At the LDA level, a neutral Mg vacancy in MgTi2C in P63/mmc (32-atom cell) shows an electronic density of states near the Fermi level (within about 0.4 eV) of 0.792 states/eV per atom.
According to GW (G₀W₀@PBE), a Se-on-O substitution (3-fold site) in orthorhombic cadmium metastannate (4.17% Se) has a calculated largest Eg near the Fermi energy of 1.324 eV and a calculated occupied-unoccupied gap of 1.324 eV. In experiments on undoped CdSnO3 (Pnma), the band gap is 3.0 eV (powder).
According to HSE12s, As substituting for Se in WMoS3Se in P-3m1 (1 in 6) (remark: doubtful) has a calculated largest Eg near the Fermi energy of 0.999 eV, a net μ_spin per cell of 0.500 μB and a largest on-site spin moment of 0.147 μB.
At the rev-vdW-DF2 level, BaTeS in P21/m shows a cell volume per atom of 32.7 Å³ per atom.
At the PBEsol level, triclinic Ti2Ta4Nb (010) in No. 2 (12.2 Å film) shows a surface energy of 2.59 J/m².
According to MACE-MPA-0 (machine-learned potential), a neutral Hf-on-In antisite in tetragonal HfNbIn in No. 107 (27-atom cell, from the pure elements) has an E_f of 0.27 eV.
At the r2SCAN level, Ag substituting for Ni in NiZnAs in F-43m (1 in 8) shows an electronic density of states near the Fermi level (within about 0.4 eV) of 0.359 states/eV per atom.
At the r2SCAN level, monoclinic ordered Hf0.2Ti0.8C in No. 12 shows an a-axis length of 10.31 Å, a unit cell dimension b of 3.113 Å and a lattice constant c of 7.617 Å.
At the PBEsol level, CrAl4 in I4/m shows a calculated band gap of 0.00 eV.
According to r2SCAN+D4, a Ga-on-Zn substitution in monoclinic ZnBF5 in No. 15 (1 in 4) has a calculated largest Eg near the Fermi energy of 3.506 eV and a calculated occupied-unoccupied gap of 0.898 eV.
According to LDA, the (100) surface of AgCu2PSe4 in I-42m (5.7 Å film) has an IP of 5.28 eV.
According to r2SCAN, an In-on-Ga substitution in tetragonal La2Cu2Ga in No. 127 (1 in 6) has an electronic density of states near the Fermi level (within about 0.4 eV) of 0.686 states/eV per atom.
At the PBEsol level, a Te-on-S substitution in monoclinic potassium dioxodithiomolybdate in No. 15 (1 in 8) shows an energy of substitution of 1.15 eV.
According to PBEsol, monoclinic ordered AlP0.4As0.4Sb0.2 in No. 8 (remark: doubtful) has an effective mass of electrons of 0.32 m_e.
According to PBEsol, a F-on-O substitution (6-fold site) in tetragonal Ca6TaO8 in No. 139 (1 in 16) has an energy of substitution of 1.50 eV.
According to r2SCAN, Cs2GeBr3Cl2I in Cm has an effective mass of electrons of 0.43 m_e.